Calculated properties

tetragonal ordered RbCl0.5I0.5 [No. 123], point defect Se_Cl, 1/8 substitution
functional: PBEsol
lattice constant a: 4.163 Å
lattice constant c: 8.192 Å
mean distance from the doped site to its 8 nearest neighbours: 3.550 Å
change in volume per atom: 0.888 %

Mo4S5Se3 [P3m1], Ta substituting for Mo (site 3 of 4), 1 in 12
functional: PBE+D3(BJ)
lattice constant a: 3.211 Å
lattice constant c: 24.42 Å
mean distance from the doped site to its 6 nearest neighbours: 2.442 Å
change in volume per atom: 0.189 %

YAl2 [Fd-3m]
functional: PBE
lattice constant a: 7.874 Å
observed: a = 7.853 Å (C15)

In6P5As [C222], Zn substituting for In (next to 1 As and 3 P), 1 in 12
functional: r2SCAN
lattice constant a: 5.884 Å
lattice constant b: 17.74 Å
lattice constant c: 5.894 Å
mean distance from the doped site to its 4 nearest neighbours: 2.418 Å
change in volume per atom: -2.147 %

BaCaTiO4 [I4mm]
functional: PBE
lattice constant a: 3.946 Å
lattice constant c: 12.78 Å
density: 4.828 g/cm³
mean distance to the nearest neighbour: 2.136 Å
mean distance from Ti to its 6 nearest neighbours: 1.982 Å

coesite (SiO2) [No. 15], point defect Ga_Si (site 2 of 2), 1/8 substitution
functional: PBEsol
lattice constant a: 7.361 Å
lattice constant b: 12.70 Å
lattice constant c: 7.333 Å
mean distance from the doped site to its 4 nearest neighbours: 1.812 Å
change in volume per atom: 5.616 %

Zn3GaAlO6 [R3m]
functional: PBEsol
lattice constant a: 3.156 Å
lattice constant c: 41.57 Å

tetragonal BaMn2Sb2 [No. 139], point defect K_Ba, 1/5 substitution
functional: PBEsol
lattice constant a: 4.259 Å
lattice constant c: 13.91 Å
mean distance from the doped site to its 8 nearest neighbours: 3.569 Å
change in volume per atom: -0.187 %

monoclinic Ta2PdS6 [No. 12]
functional: PBE+D3(BJ)
lattice constant a: 11.58 Å
lattice constant b: 3.247 Å
lattice constant c: 9.843 Å
observed: a = 11.787, b = 3.272, c = 9.971 Å (diffraction, on the paper's own axes)

rhombohedral K2H6SnO6 [No. 148]
functional: PBE
lattice constant a: 6.879 Å
lattice constant c: 12.06 Å
density: 3.012 g/cm³
mean distance to the nearest neighbour: 1.306 Å
mean distance from K to its 6 nearest neighbours: 2.778 Å
observed: a = 6.53, c = 12.78 Å (J1_2 type), density = 3.197 g/cm³ (298 K)

tetragonal SrTiO3
functional: PBE
lattice constant a: 5.555 Å
lattice constant c: 7.893 Å
density: 5.003 g/cm³
mean distance to the nearest neighbour: 2.111 Å
shortest distance between two atoms: 1.972 Å
observed: a = 5.51, c = 7.798 Å (tetragonal, below 105 K); SrTiO3 (isometric, Pm-3m): density = 5.13 g/cm³ (single crystal)

rhombohedral KBiTe2 [No. 166], point defect As_Te, -0.8% (0001) epitaxial strain, dopant fraction 1/14
functional: PBE
lattice constant a: 4.560 Å
lattice constant c: 25.05 Å
mean distance from the doped site to its 6 nearest neighbours: 3.242 Å
change in volume per atom: -0.237 %